First-principles data

DFT (PBE) gives Cu12LaNi [Fm-3c, no. 226] a net magnetic moment μ of 0.00 μ_B/atom.
PW91 predicts that Co3Rh [Cmc21, no. 36] has a net magnetic moment μ of 1.44 μ_B/atom.
DFT (PBE) gives Fe2Ni [P-3m1] (+1.5% biaxial strain in the (10-10) plane, other dimensions held) a net magnetic moment μ of 1.91 μ_B/atom.
DFT-LDA predicts that L12 MnPt3 [Pm-3m] has a net magnetic moment μ of 1.01 μ_B/atom. Experimentally, it has a saturation moment per atom of 1.01 μB.
PBEsol+U predicts that GdO2 [Fm-3m, no. 225] (external pressure of 4 GPa) has a net magnetic moment μ of 2.00 μ_B/atom.
PBE+U gives Be3F9NiRb [P-6c2, no. 188] a net magnetic moment μ of 0.14 μ_B/atom.
DFT (PBE) predicts that CoNiRu [I4mm, no. 107] has a net magnetic moment μ of 0.42 μ_B/atom.
PW91 gives RhCo4Ni [Cm] a net magnetic moment μ of 1.37 μ_B/atom.
DFT-LDA gives CoMnNiPd [Pmm2, no. 25] (-1% isotropic strain within the (001) plane) a net magnetic moment μ of 1.22 μ_B/atom.
DFT (PBE) gives PtTe4V [P2/m, no. 10] (-3% isotropic strain within the (001) plane) a net magnetic moment μ of 0.29 μ_B/atom.
r2SCAN meta-GGA gives O6RuSr2Ti [P4/mmm, no. 123] (+1.6% isotropic strain within the (001) plane) (remark: doubtful) a net magnetic moment μ of 0.20 μ_B/atom.
DFT (PBE) gives PdCoGaAl [P4mm] (at 8 GPa) a net magnetic moment μ of 0.11 μ_B/atom.
DFT (PBEsol) predicts that CrHfN3Zr [I4mm, no. 107] (at the lattice parameters of HfZrTiN3) has a net magnetic moment μ of 0.42 μ_B/atom.
PBE+U predicts that F6MnRbSc [Imma, no. 74] has a net magnetic moment μ of 0.00 μ_B/atom.
DFT (PBE) gives CuNi [P4/mmm, no. 123] a net magnetic moment μ of 0.24 μ_B/atom.
PBE+U predicts that Ag4CoNi3O8 [C2/m, no. 12] has a net magnetic moment μ of 0.06 μ_B/atom.
PBE+U gives Ag2F8MnTi [I-4, no. 82] a net magnetic moment μ of 0.42 μ_B/atom.
DFT (PBEsol) gives C5Cr4Hf [R-3m, no. 166] a net magnetic moment μ of 0.44 μ_B/atom.
DFT (PBE) gives GdO3Y [P3m1, no. 156] (uniaxial strain ∥ [1-100]: +2%) a net magnetic moment μ of 1.40 μ_B/atom.
optB88-vdW gives Fe2IrNi5 [I4/mmm, no. 139] (external pressure of 4 GPa) a net magnetic moment μ of 1.16 μ_B/atom.
DFT (PBE) gives FeO4Ta [P21/c, no. 14] a net magnetic moment μ of 0.00 μ_B/atom.
DFT (PBEsol) gives AuMn [Pm-3m, no. 221] (remark: not the ground state) a net magnetic moment μ of 2.02 μ_B/atom.
LAK predicts that CCrNbSi [R3m, no. 160] has a net magnetic moment μ of 0.51 μ_B/atom.
r2SCAN meta-GGA gives stannite-type Cu2MnSe4Sn (+3.6% [001]/[100] shear strain) a net magnetic moment μ of 0.61 μ_B/atom.